Computed values

## Pb2SnS3 (space group P-3m1), pressurized to 2 GPa
PET-OMAD-S (machine-learned potential) results
remark: without LO-TO splitting
top zone-centre optical mode: 226 cm^-1

## TaCrC2 (space group R-3m)
SevenNet-l3i5 (machine-learned potential) results
K0: 309 GPa

## Ag2ZnSiSe4 (space group C2), I-4 ordering
GGA-PBE results
V/N: 24.9 A^3/atom

## TlAl2CAs (space group P4mm)
LDA results
remark: without LO-TO splitting
top zone-centre optical mode: 606 cm^-1

## W3S5Se, freestanding sheet, uniaxial ε = +0.75% along the shortest lattice translation
HSE06@PBE results
remark: doubtful
E_vac − E_VBM: 5.69 eV

## ordered GeS0.5Se0.5 (space group Pmn2_1)
rev-vdW-DF2 results
hole effective mass mh* harmonically averaged over directions: 0.312 m_e
modulus of rigidity (Hill average): 20.09 GPa
modulus of elasticity (Hill average): 48.92 GPa
Hill-averaged Poisson ratio: 0.218

## tetragonal Sr2MgWO6
GGA-PBEsol results
electron band mass: 1.19 m_e

## HfTiSe2Te2, freestanding sheet, +2.4% in-plane uniaxial strain perpendicular to the shortest lattice vector, other dimensions fixed
PET-OMat-S (machine-learned potential) results
E_strain: 3.655 meV atom⁻¹
uniaxial membrane stress (negative in compression): 1.190 N/m

## Ag2TaNbO6 (space group R-3)
GGA-PBEsol results
V/N: 11.9 A^3/atom

## KRbInLiCl6 (space group F-43m)
PET-OMat-S (machine-learned potential) results
lowest optical-branch frequency at the BZ center (negative for an imaginary mode): -44.25 cm^-1

## HfZrTi2O8 (space group P422), [110] axis strained uniaxially by -1.5%
r²SCAN results
electron band mass: 3.36 m_e

## HfZr2S6 (space group P-3m1)
MACE-MPA-0 (machine-learned potential) results
elastic stiffness constant C44: 28.64 GPa

## Rh2Ni3Al10 (space group P4/mmm), +4.5% biaxial strain in (001), no Poisson relaxation
GGA-PBEsol results
mean density of states in a window of roughly ±0.4 eV centred on EF: 0.426 states/eV per atom
E_strain: 48.48 meV atom⁻¹
mean in-plane stress (negative in compression): 10.09 GPa

## SnGe2O6 (space group C2), +2.4% biaxial strain in (001), no Poisson relaxation
GGA-PBE results
electron band mass: 0.43 m_e

## HfZr2TiN4 (space group C2/m)
PET-OMat-S (machine-learned potential) results
V/N: 11.4 A^3/atom

## K2As4S7 (space group C2/c)
r²SCAN results
average first-shell bond length around the As site: 2.380 Å

## ordered InSe0.5S0.5, freestanding sheet
PET-MAD-S 1.6+D3(BJ) (machine-learned potential) results
lowest optical-branch frequency at the BZ center (negative for an imaginary mode): 35.87 cm^-1

## BaAl2HfO6 (space group Imm2)
LDA results
computed Eg (direct): 3.734 eV

## β-cristobalite SiO2 (space group I-42d), +1.5% biaxial strain in (001), no Poisson relaxation
GW (G0W0@PBE) results
computed energy band gap: 8.75 eV
experiment: unstrained SiO2 (phase not stated): band gap = 9.0 eV (indirect)

## BC2N (space group P222_1), pressurized to 6 GPa
vdW-DF2 results
V/N: 6.2 A^3/atom

## RbKPb2I6 (space group P4/mmm)
GGA-PBEsol results
electron band mass: 0.15 m_e

## GeSSe, freestanding sheet, -0.8% in-plane biaxial strain
r²SCAN results
E_strain: 1.826 meV atom⁻¹
mean in-plane stress (σxx + σyy)/2 (negative in compression): -0.977 N/m

## YSc3Al3N7 (space group R3m), ε_biax = +1.2% in the (0001) plane
GGA-PBEsol results
E_strain: 4.484 meV atom⁻¹
mean in-plane stress (negative in compression): 5.853 GPa

## Zr4Co13C4 (space group Cmmm)
GGA-PBE results
magnetization M: 0.16 μB/atom

## LuIn3 (space group Pm-3m)
PBE+D3 results
computed energy band gap: 0.00 eV
experiment: band gap = 0 eV (AuCu3 type, a metal, no gap)

## MgO (space group R-3m), +1.5% biaxial strain in (0001), no Poisson relaxation
GGA-PBE results
remark: doubtful
hole effective mass mh* harmonically averaged over directions: 1.327 m_e

## Ti4AlN3 (space group P6_3/mmc), [11-20] axis strained uniaxially by -1.2%
GFN1-xTB (tight binding) results
V/N: 10.2 A^3/atom
experiment: unstrained Ti4AlN3 (P63/mmc): volume = 11.33 Å³/atom (diffraction)

## NiAl (space group R-3m), [1-100] axis strained uniaxially by -0.8%
GGA-PBEsol results
c: 11.59 Å
calculated density: 5.848 g cm⁻³
⟨dNN⟩: 2.480 Å
d_min(Al–first shell): 2.480 Å
d_max from Al to its first coordination shell: 2.713 Å
average transverse strain: 0.272 %
experiment: unstrained NiAl (Pm-3m): density = 5.9 g/cm³ (298 K)

## ordered Zr0.25Ti0.75Si (space group Cmc2_1), ε_biax = +1.5% in the (100) plane
r²SCAN results
mean density of states in a window of roughly ±0.4 eV centred on EF: 0.373 states/eV per atom
E_strain: 5.995 meV atom⁻¹
mean in-plane stress (negative in compression): 4.000 GPa

## Sb2Se2Te, sheet, +1.5% uniaxial strain in its plane, at right angles to a shortest lattice vector
HSE06@PBE results
E_vac − E_VBM: 5.73 eV

## Ba3ZrTi2O9 (space group P4mm), -1.2% uniaxial strain along [100]
GGA-PBEsol results
hole effective mass mh* harmonically averaged over directions: 1.387 m_e
E_strain: 1.346 meV atom⁻¹
uniaxial stress σ (positive in tension): -2.515 GPa

## Pb2ZrTiO6 (space group Pmm2), ε_biax = -0.5% in the (100) plane
GGA-PBEsol results
E_strain: 0.506 meV atom⁻¹
mean in-plane stress (negative in compression): -1.006 GPa